Calculated properties

In the lab, SnSe (Fm-3m) shows a volume of 27.27 Å³/atom (diffraction). Within LDA, rock-salt stannous selenide is found to have a mean atomic volume of 25.5 Å^3/atom. RbCs2AsBr6 (space group Fm-3m, #225) (+1% isotropic strain within the (001) plane) was studied in PBEsol, where its mean atomic volume equals 39.7 Å^3/atom. Mo4Te3S5 (space group Cm) (-1% biaxial strain in the (100) plane) was studied in PBE+D3(BJ), where its computed band gap E_g equals 0.47 eV. In experiments on unstrained HfO2 (phase not stated), the band gap is 6.0 eV. rutile hafnium(IV) oxide (space group P42/mnm, #136) ((001) biaxial strain, ε_∥ = +2%, ε_⊥ = 0) was studied in HSE06@PBE, where its computed band gap E_g equals 5.61 eV. Within HSE06@PBE, ordered Sn0.5Si0.5O2 (space group Pmma, #51) is found to have a computed band gap E_g of 4.24 eV. zinc-blende aluminum monophosphide (+0.75% isotropic strain within the (001) plane) was studied in PBE, where its E_strained − E_unstrained equals 0.917 meV atom⁻¹ and its average in-plane normal stress (+ tensile, − compressive) equals 0.932 GPa. Within PBEsol, VTaO5 (space group Pm, #6) (P = 6 GPa) is found to have an a of 3.710 Å, a lattice constant b of 3.565 Å, a c lattice constant of 6.123 Å, a ρ of 6.418 g/cc, a mean distance to the closest neighbouring atom of 1.818 Å and a minimum distance from O to its nearest neighbors of 1.678 Å. ordered CuIn0.5Ga0.5O2 (space group P-3m1, #164) (+1% isotropic strain within the (10-10) plane) was studied in PBE, where its c lattice constant equals 11.79 Å, its ρ equals 6.003 g/cc, its mean distance to the closest neighbouring atom equals 1.936 Å, its minimum distance from O to its nearest neighbors equals 1.875 Å, its largest O–ligand distance in the first coordination shell equals 2.097 Å and its ε_⊥ (normal to the (10-10) plane) equals -0.984 %. PbGe2Te3 (space group Immm) was studied in r²SCAN, where its computed E_g^dir equals 0.570 eV. CdMg2Bi2 (space group P-3m1) was studied in r²SCAN, where its N(E) within ~0.2 eV of E_F equals 0.181 states/eV per atom. Within PBE0@PBE, ZrNa4CO6 (space group C2, #5) (+1.5% isotropic strain within the (010) plane) is found to have a computed band gap E_g of 5.72 eV. Ru3NbZr2Si3 (space group Amm2, #38) was studied in PBEsol, where its a equals 3.675 Å, its lattice constant b equals 11.22 Å, its c lattice constant equals 6.631 Å, its ρ equals 8.052 g/cc, its mean distance to the closest neighbouring atom equals 2.536 Å and its minimum distance from Zr to its nearest neighbors equals 2.721 Å. SnCl4 (space group P2/c) was studied in PBE, where its electron band mass equals 0.72 m0. ordered SnSe1.25Te0.75 (space group P3m1, #156) was studied in PBE+D3(BJ), where its mean atomic volume equals 27.3 Å^3/atom. Within PBEsol, MgB2ZrO6 (space group R-3, #148) (-1.5% isotropic strain within the (0001) plane) is found to have an a of 4.685 Å, a c lattice constant of 15.31 Å, a ρ of 3.992 g/cc, a mean distance to the closest neighbouring atom of 1.522 Å, a minimum distance from Zr to its nearest neighbors of 2.097 Å and a largest Zr–ligand distance in the first coordination shell of 2.097 Å. ReNbB (space group Fmmm, #69) was studied in WC, where its N(E) within ~0.2 eV of E_F equals 0.665 states/eV per atom.